Calculated properties

compound, symmetry, case, method, remark, result, experiment
Cd5S3Se2, R3m, -, PBE0, -, calculated direct band gap 2.292 eV, -
VHfN2, P-6m2, -, GGA-PBEsol, doubtful, theoretical density 10.83 g cm⁻³, -
TaMoC2, P-3m1, -, SevenNet-l3i5 (machine-learned potential), without LO-TO splitting, maximum zone-center phonon frequency (no LO-TO splitting) 547 cm⁻¹, -
Al2Ga3InN6, R3, -, GGA-PBEsol, -, directionally averaged hole effective mass (harmonic mean) 0.506 m_e, -
1T-PtSe2, P-3m1, +1.5% biaxial strain in the (0001) plane, optB88-vdW, -, average DOS within approximately ±0.2 eV of the Fermi level 0.215 states/eV per atom; strain energy per atom 4.935 meV atom⁻¹; average in-plane stress (σ_xx + σ_yy)/2 (tensile > 0) 2.335 GPa, -
CuSbCl4, P2/m, -, MACE-MPA-0+D3(BJ) (machine-learned potential), without LO-TO splitting, maximum zone-center phonon frequency (no LO-TO splitting) 261 cm⁻¹, -
Ca2SnTiO6, P4/mmm, -, vdW-DF-cx, doubtful: it includes the strain energy of another functional's geometry, formation enthalpy -2.9 eV atom⁻¹, -
CuPt2LiO6, R32, -, GGA-PBE, -, formation enthalpy -0.7 eV atom⁻¹, -
Al3Ga2InSb6, Cm, -, GGA-PBEsol, -, average electron effective mass 0.04 m_e, -
FeTa3S6, P6_322, nonmagnetic calculation, PW91, doubtful: it includes the strain energy of another functional's geometry, relative energy vs. the run started from ferromagnetic order 19.89 meV per Fe atom, -
CuAl2, C2/m, (001) in-plane biaxial strain of +0.5%, r²SCAN, -, average DOS within approximately ±0.2 eV of the Fermi level 0.261 states/eV per atom; strain energy per atom 0.229 meV atom⁻¹; average in-plane stress (σ_xx + σ_yy)/2 (tensile > 0) 0.719 GPa, -
Bi8Te9, R-3m, +0.75% [11-20] uniaxial strain, PET-MAD-S 1.6+D3(BJ) (machine-learned potential), -, mean atomic volume 35 Å^3/atom, unstrained Bi8Te9 (R-3m): volume = 34.02 Å³/atom (diffraction)
Hf2SrBaO6, P4/mmm, -, GGA-PBEsol, -, theoretical density 8.044 g cm⁻³; average nearest-neighbor distance ⟨d_NN⟩ 2.223 Å; lattice parameter a 4.121 Å; lattice constant c 8.241 Å; Hf-site bond length averaged over the 6 nearest neighbours 2.060 Å, -
Sr2MgMoO6, I4/m, -2.4% uniaxial strain along [100], GGA-PBEsol, -, lattice constant c 8.011 Å; theoretical density 5.410 g cm⁻³; average nearest-neighbor distance ⟨d_NN⟩ 2.051 Å; shortest Mo nearest-neighbour distance 1.901 Å; maximum first-shell Mo–neighbour separation r_max 1.926 Å; mean lateral strain ε_lat 0.613 %, "unstrained Sr2MgMoO6 (I4/m): a = 5.571, c = 7.923 Å (298 K, neutron powder diffraction)"
MgSnCd2O4, Pmm2, (001) in-plane biaxial strain of -0.8%, GGA-PBE, -, strain energy per atom 0.632 meV atom⁻¹; average in-plane stress (σ_xx + σ_yy)/2 (tensile > 0) -0.766 GPa, -
CSiO4, I4_1md, +1.2% [110] uniaxial strain, GGA-PBEsol, -, average electron effective mass 0.48 m_e, -
Bi2Sb2SeS3Te2, -, two-dimensional (2D) nanosheet, r²SCAN, -, EA 4.7 eV, -
TiSi2O6, C222, (001) in-plane biaxial strain of +0.75%, GGA-PBE, doubtful, directionally averaged hole effective mass (harmonic mean) 2.162 m_e, -
Ag2Mg, Cmcm, under 8 GPa pressure, WC, doubtful: this method may have relaxed the cell to another structure than the given one, wavenumber of the lowest-lying optical phonon at the Brillouin zone centre (negative if imaginary) 43.26 cm⁻¹, -
titanium(IV) oxide (TiO2), P4_2/mnm, cell parameters taken from SnO2, PET-OMat-S (machine-learned potential), -, G_Hill 68.57 GPa; polycrystalline Young's modulus (Hill) 159.1 GPa; C11 119.1 GPa; C12 13.69 GPa; C13 77.39 GPa; C33 239.3 GPa, "unstrained TiO2 (rutile, P42/mnm): shear modulus = 111 GPa, Young's modulus = 290 GPa, C11 = 269 GPa (298 K), C12 = 180.8 GPa (single crystal), C13 = 147 GPa (single crystal), C33 = 484 GPa (single crystal, 293 K)"
Cr3WO8, Pm, -, revPBE, -, calculated E_g 0.0 eV, -
VN, P4/nmm, -, RPBE, -, DOS at the Fermi level 0.778 states/eV per atom; average band velocity magnitude at E_F 4.472 10⁵ m/s, -
Al3P2As, P3m1, -, PBE+D3, -, average electron effective mass 0.33 m_e, -
Co8Ti7Zr, I4/mmm, -, GGA-PBE, -, net magnetic moment μ 0.4 Bohr magnetons per atom, -
Pd2LaGe2, I4/mmm, shear strain of +2.25% between the [100] and [001] directions, GGA-PBE, -, calculated E_g 0.0 eV, "unstrained Pd2LaGe2 (I4/mmm): band gap = 0 eV (a metal, no gap)"
AlB5P6, Cm, -0.8% [100] uniaxial strain, GFN1-xTB (tight binding), -, average electron effective mass 0.47 m_e, -
cubic NbSrO3, -, -, r²SCAN, -, mean atomic volume 13 Å^3/atom, NbSrO3 (Pnma): volume = 13.07 Å³/atom (diffraction)
SnOS, P213, -, optB88-vdW, -, K_0 89 GPa, -
Zn2MgSe3, P3m1, -, LDA, doubtful; without LO-TO splitting, maximum zone-center phonon frequency (no LO-TO splitting) 331 cm⁻¹, -
Al2GaInSb4, Pmm2, under 4 GPa pressure, GGA-PBEsol, -, mean atomic volume 28 Å^3/atom, -
Pb2SeTe, R-3m, -, SevenNet-0 (machine-learned potential), -, mean atomic volume 33 Å^3/atom, -
NbHfO4, P-4m2, -, PET-OMAD-S (machine-learned potential), -, mean atomic volume 11 Å^3/atom, -